First-principles data

Crystal	Space group	experiment	Theory	Remark	E_form [eV per atom]
MnAs	Pnma	MnAs (P63/mmc): formation enthalpy -56.9 kJ/mol	MS2	doubtful: it includes the strain energy of another functional's geometry	-0.3
Mo4S3Se3Te2	P3m1, no. 156	-	PET-OMat-S+D3(BJ) (machine-learned potential)	-	-0.7
CuBaO2	Cmcm, no. 63	-	DFT-PBEsol	-	-1.8
Ge2VSbTe5	P3m1, no. 156	-	DFT (LDA)	doubtful: it includes the strain energy of another functional's geometry	-0.1